First-principles data

| formula | space group | experiment | theory | result |
|---|---|---|---|---|
| Bi2S6O21 | P-1 | - | r²SCAN | incompressibility 32 GPa |
| lindgrenite (Cu3Mo2O10H2) | - | - | r²SCAN+U | EFG tensor eigenvalue V_zz for Mo 3.90 ×10²¹ V/m²; Mo-site field-gradient asymmetry parameter 0.75; magnitude of the Mo quadrupole coupling constant 2.07 MHz; highest zero-field quadrupole resonance frequency of the Mo nuclei 0.571 MHz; EFG tensor eigenvalue V_zz for H 3.71 ×10²¹ V/m²; H-site field-gradient asymmetry parameter 0.01 |
| tetragonal MgCs3H5 | I4/mcm | - | r²SCAN shifted to the HSE06 gap | RI (long-wavelength limit) 1.69; optical permittivity ε_opt 2.85; real part of the complex refractive index at 589 nm 1.73; birefringence Δn at long wavelengths 0.008; birefringence at 589 nm 0.010; Abbe number V_d 21 |
| MgRhIrO6 | P-31c | - | r²SCAN | Rh magnetic moment 0.40 μ_B; Ir magnetic moment 0.61 μ_B; O magnetic moment 0.20 μ_B |
| monoclinic yttrium dititanate (Y2Ti2O7) | C2/m | Y2Ti2O7 (Fd-3m): bulk modulus 204 GPa (high-pressure X-ray diffraction); Y2Ti2O7 (pyrochlore, Fd-3m): density 5.03 g/cm³ (directly measured density) | r²SCAN | shear modulus G 37.9 GPa; E-modulus 104 GPa; Poisson's ratio ν 0.36; crystal density 3.95 g/cm³; bulk modulus of elasticity 125 GPa; universal elastic anisotropy index 1.2 |
| rhombohedral ordered MnI0.5Br0.5Cl | R3m | - | r²SCAN+U+rVV10 shifted to the HSE06 gap | RI (long-wavelength limit) 1.96; optical permittivity ε_opt 3.86; real part of the complex refractive index at 589 nm 2.02; birefringence Δn at long wavelengths 0.062; birefringence at 589 nm 0.072; Abbe number V_d 27 |
| C24H30B2N2O2 | P-1 | - | r²SCAN+rVV10 | elastic stiffness C11 18.0 GPa; elastic stiffness C12 7.7 GPa; elastic stiffness C13 10.3 GPa; elastic stiffness C22 20.8 GPa; elastic stiffness C23 9.0 GPa; elastic stiffness C33 19.7 GPa |
| C3H9Br2N | P21/c | - | r²SCAN+rVV10 | mean Bader atomic volume of carbon 9.0 Å³; mean Bader atomic volume of hydrogen 5.6 Å³; mean Bader atomic volume of nitrogen 10.8 Å³; mean Bader atomic volume of bromine 38.2 Å³ |
| tetragonal Rh2NiW | I4/mmm | - | r²SCAN | nearest-neighbour Ni–Rh distance 2.65 Å; nearest-neighbour W–Rh distance 2.65 Å |
| tetragonal Hf2Ba3O5S2 | I4/mmm | - | r²SCAN | electron effective mass in the ab plane 0.71 m_e; electron effective mass along c 0.88 m_e |
| cubic TiCrLaBaO6 | F-43m | - | r²SCAN with spin–orbit coupling | orbital moment per Cr atom (M ∥ c) -0.024 μ_B; μ_orb of Cr (spins ∥ a) -0.024 μ_B |
| tetragonal IrYAsO | P4/nmm | - | r²SCAN | density of states at the Fermi level with spin-orbit coupling 0.26 per eV per atom |